First-principles data

* Mn3FePdNi5 in Pmm2: SevenNet-l3i5 (machine-learned potential) (remark: doubtful: it relaxed to a cell whose proportions differ from the given one's by over 8%) bulk modulus K 151 GPa
* Ca3VN3 in Cmcm, (001) surface, 12.5 Å film: HISS (remark: doubtful: it includes the strain energy of another functional's geometry) surface formation energy 0.98 J/m^2
* (010)-oriented CdSnGe<sub>2</sub>O<sub>6</sub> surface in #15, film 10.0 angstroms in thickness: HSE12s calculated lowest direct band-gap energy E<sub>dir</sub> 2.528 eV
* (100)-oriented Y<sub>3</sub>PSb<sub>2</sub> surface in #139, film 6.3 angstroms in thickness: WC density of states within about 0.2 eV of the Fermi energy 0.497 states/eV per atom
* HfMoO4 in Cmmm: r²SCAN spin polarization P close to the Fermi level 99.99 %, maximum atom-resolved spin moment 1.342 Bohr magnetons
* ikunolite (Bi<sub>4</sub>S<sub>3</sub>), P<sub>S</sub> center (6-fold site), 1 in every 12 substituted: SevenNet-0 (machine-learned potential) (remark: doubtful: it includes the strain energy of another functional's geometry) energy of substitution 0.97 eV
* Ir3Sn7 in Im-3m: TM density of states within about 0.4 eV of the Fermi energy 0.282 states/eV per atom
* Na2MnSiSe4 in P-4, neutral Mn vacancy (site 2 of 2), 32-atom cell, from the pure elements: GGA-PBEsol E<sub>f</sub> 0.98 eV
* Pb<sub>2</sub>CdO<sub>2</sub>I<sub>2</sub> in #12, free-standing 2D crystal, 1-layer-thick film: r²SCAN+rVV10 average distance from each atom to its closest neighbor 2.459 Å, thickness between the outermost atoms 4.494 Å, unit-cell parameter a 4.004 Å, cell parameter along the b axis 12.52 Å
* rhombohedral BaBiO3 in R-3, Ga substituting for Bi (site 1 of 2), 1 in 6: r²SCAN+D3(BJ) calculated width of the largest electronic gap close to E<sub>F</sub> 0.832 eV, calculated electronic gap between occupied and empty levels 0.000 eV
* Cu<sub>7</sub>Sn in #225, Sb<sub>Sn</sub> center, 1 in every 4 substituted: r²SCAN+SOC density of states within about 0.4 eV of the Fermi energy 0.292 states/eV per atom
* (001)-oriented Ti<sub>3</sub>Rh<sub>2</sub>Pt<sub>2</sub> surface in #12, film 12.6 angstroms in thickness: GGA-PBEsol surface formation energy 2.27 J/m^2
* Hf2ZrTiN4 in C2/m, (010) surface, 6.3 Å film: LDA work function Φ 3.03 eV
* Mg5Zn in P-6m2, (11-20) surface, 4.7 Å film: r²SCAN work function Φ 3.63 eV
* FeZn2Al3Ga3 in P-62m: PET-OMat-S (machine-learned potential) cell volume per atom 15.6 Å3/atom
* LaPtPdAl<sub>2</sub> in #129, neutral v<sub>Al</sub> center (5-fold site), 30-site supercell, all Δμ = 0 relative to the elemental phases: MACE-MPA-0 (machine-learned potential) E<sub>f</sub> 1.94 eV
* Sc<sub>2</sub>InAl<sub>3</sub>N<sub>6</sub> in #25, Zn<sub>Al</sub> center (site 3 of 3), 1 in every 12 substituted: PET-OMat-S+D3(BJ) (machine-learned potential) energy of substitution 3.63 eV
* HfS2 in R-3m, sheet, 3 layers: mTASK electron effective mass 0.45 mₑ
* Zr2Ti3Ir in R-3m: r²SCAN unit-cell parameter a 5.592 Å, c 12.18 Å
* W<sub>2</sub>P<sub>3</sub> in #12, Se<sub>P</sub> center (site 1 of 3), 1 in every 18 substituted: GGA-PBEsol density of states within about 0.4 eV of the Fermi energy 0.360 states/eV per atom
* MnPt<sub>3</sub>O<sub>8</sub>, Sb<sub>Pt</sub> center in a sheet, 1 in every 9 substituted: PBEsol+DMFT largest long-lived d-shell local moment in the paramagnetic state 3.493 Bohr magnetons, largest instantaneous d-shell moment m<sub>inst</sub> 3.630 Bohr magnetons
* (100)-oriented Cs<sub>2</sub>PbF<sub>2</sub>Cl<sub>2</sub> surface in #139, film 4.9 angstroms in thickness: N12-SX (remark: doubtful: it includes the strain energy of another functional's geometry) surface formation energy 0.14 J/m^2
* AgS2 in Cc, neutral S vacancy (site 4 of 4), 36-atom cell: SCAN0 calculated width of the largest electronic gap close to E<sub>F</sub> 2.981 eV, calculated electronic gap between occupied and empty levels 2.981 eV
* CoC<sub>4</sub>N<sub>2</sub>H<sub>8</sub>O<sub>4</sub> in #12: HSE06+D3 cell volume per atom 8.6 Å3/atom; vs experiment: volume 8.70 Å³/atom (120 K, diffraction)
* CaTi2Ir2 in I4/mmm, (100) surface, 4.2 Å film: GGA-PBEsol surface formation energy 1.68 J/m^2
* TiSe<sub>2</sub> in #166, free-standing 2D crystal, 2 layers thick: rVV10 (remark: doubtful) work function Φ 5.46 eV
* (11-20)-oriented Cd<sub>4</sub>ZnSSe<sub>4</sub> surface in #160, film 6.3 angstroms in thickness: HISS calculated lowest direct band-gap energy E<sub>dir</sub> 2.828 eV
* SnSi<sub>6</sub>C<sub>4</sub>Ge<sub>3</sub> in #1, Al<sub>Si</sub> center (site 1 of 6), 1 in every 18 substituted: GGA-PBEsol density of states within about 0.4 eV of the Fermi energy 0.150 states/eV per atom
* Cr<sub>7</sub>Se<sub>8</sub> in #12, Br<sub>Se</sub> center (site 1 of 3), 1 in every 16 substituted: MS-PBEl density of states within about 0.4 eV of the Fermi energy 0.481 states/eV per atom, spin polarization P close to the Fermi level 4.31 %, net spin magnetisation per cell 7.583 Bohr magnetons, maximum atom-resolved spin moment 3.515 Bohr magnetons
* BaCuSeF in #129, S<sub>F</sub> center, 1 in every 8 substituted: HSE06 (remark: doubtful: it includes the strain energy of another functional's geometry) energy of substitution 5.81 eV
* Ti<sub>4</sub>WMn<sub>5</sub> in #123: r²SCAN (remark: doubtful) magnetization M 0.21 μB/atom
* Fr<sub>4</sub>AuBr<sub>3</sub> in #65: DD-r²SCANH calculated width of the largest electronic gap close to E<sub>F</sub> 4.974 eV, calculated electronic gap between occupied and empty levels 4.974 eV